Calculated properties

1. Hg5P2Cl4 in #4: r2SCAN+rVV10 formation energy -0.5 eV/atom
2. AgScS2 in Cm: r2SCAN meta-GGA net magnetic moment 0.0 μB/atom
3. HF with added CF₃CO₂H (10000 Pa, 250 °C): B3LYP-D3(BJ) saddle energies with OrbMol vibrations in Eyring rates (remark: the pressure is the additive's, beside 1,000 Pa of HF) helper's share of the nitride's rate 0.98, log10 of the nitride's etch rate in nm/min -1.29, log10 of the selectivity for nitride 4.40
4. Ce2MoN3 in #71, (110)-oriented surface: r2SCAN+rVV10 surface energy 1.8 J/m2
5. GaAs doped to 10^19.25 cm⁻³ with beryllium, grown at 550 °C in 10^−1 bar of hydrogen with the anion chemical potential a fraction 0.52 of the way from the anion-poor to the anion-rich limit, and subsequently annealed at 550 °C: HSE (33% exact exchange) with charged-cell correction acceptor level 0.0205 eV
6. Sb in Ag at 228 °C: DFT (PBEsol) solute-vacancy binding energy 0.222 eV, exchange barrier 0.509 eV, solute's relaxation volume 6.74 Å³
7. ThOsGe2 in #71: r2SCAN meta-GGA density 11.71 g/cm³, energy above competing phases 14 meV/atom, cohesive energy 6.02 eV/atom, states at Fermi level 0.44 per eV per atom
8. strontium tetraborate in #31: DD-r2SCANH with spin-orbit coupling calculated band gap 11.2 eV; vs measured: optical gap = 10.33 eV (orthorhombic Pmn21, optical absorption edge)
9. ZnSe–ZnS alloy (38% ZnS) doped with N to 10^15.6 cm⁻³, grown at 600 °C, anion share 0.31 and a hydrogen partial pressure of 10^0 bar, with a post-growth anneal at 600 °C: HSE (33% exact exchange) defect energies in mass action (remark: hydrogen from H2 or its compound with the anion, whichever gives it the lower chemical potential; an upper limit) log10 of the compensating charge per cm³ 12
10. TcO2 in P42/mnm: r2SCAN meta-GGA volume 11 Å³/atom
11. BaHo2PdO5 in #127: r2SCAN meta-GGA (remark: 4f moments left out) net magnetic moment 0.0 μB/atom
12. Pd2B2O in #139, (100)-oriented surface: DFT (PBE) surface energy 1.1 J/m2
13. Zr2CCl2 in #166: vdW-DF3-opt2 net magnetic moment 0.0 μB/atom
14. NbRe in #221: DFT (PBE) formation energy -0.3 eV/atom
15. W2SiB in #63: r2SCAN meta-GGA formation energy -0.3 eV/atom
16. ScGaO3 in #148: HSE06 hybrid DFT calculated band gap 6.2 eV